DFT results

cubic TiP (#225), in the unit cell of AlP by optB88-vdW (remark: without LO-TO splitting) -> maximum zone-center phonon frequency (no LO-TO splitting) 300 cm^-1
monoclinic Zr3Ir6Fe2Co (#12) by r2SCAN (remark: doubtful: the cell isn't fully relaxed; without LO-TO splitting) -> maximum zone-center phonon frequency (no LO-TO splitting) 252 cm^-1
GaAl2N3 (I-4m2), at 6 GPa by PBEsol (remark: without LO-TO splitting) -> maximum zone-center phonon frequency (no LO-TO splitting) 790 cm^-1
InGaPAs (P3m1), -0.8% biaxial strain in the (10-10) plane by r2SCAN (remark: without LO-TO splitting) -> maximum zone-center phonon frequency (no LO-TO splitting) 369 cm^-1
NiAs-type AlAs, uniaxial strain ε = +2% along [0001] by BEEF-vdW (remark: without LO-TO splitting) -> maximum zone-center phonon frequency (no LO-TO splitting) 353 cm^-1 [measured: unstrained AlAs (zinc blende, F-43m): highest zone-centre phonon = 363 cm⁻¹ (Raman)]
Ti4CuZn (P4/mmm) by PET-OMat-S (machine-learned potential) (remark: without LO-TO splitting) -> maximum zone-center phonon frequency (no LO-TO splitting) 275 cm^-1
monoclinic ScAlN2 (#8), in the unit cell of ScGaN2 by HSE06 (remark: without LO-TO splitting) -> maximum zone-center phonon frequency (no LO-TO splitting) 714 cm^-1
rhombohedral Al4C3, (10-10) biaxial strain, ε = -1% by PBEsol (remark: without LO-TO splitting) -> maximum zone-center phonon frequency (no LO-TO splitting) 882 cm^-1 [measured: Al4C3 (R-3m): highest zone-centre phonon = 864 cm⁻¹ (the highest of six Raman-active modes, at room temperature, by Raman spectroscopy, on a powder)]
orthorhombic SrCaMgPAs (#36), at a pressure of 1.5 GPa by r2SCAN (remark: without LO-TO splitting) -> maximum zone-center phonon frequency (no LO-TO splitting) 351 cm^-1
orthorhombic TiV2Si6 (#21) by PBEsol (remark: without LO-TO splitting) -> maximum zone-center phonon frequency (no LO-TO splitting) 426 cm^-1
tetragonal Sr2GaO4 (#139) by SevenNet-0 (machine-learned potential) (remark: without LO-TO splitting) -> maximum zone-center phonon frequency (no LO-TO splitting) 541 cm^-1
2H-NbSe2 (P63/mmc), +1.5% biaxial strain in the (0001) plane by HSE06+D3(BJ) (remark: without LO-TO splitting) -> maximum zone-center phonon frequency (no LO-TO splitting) 314 cm^-1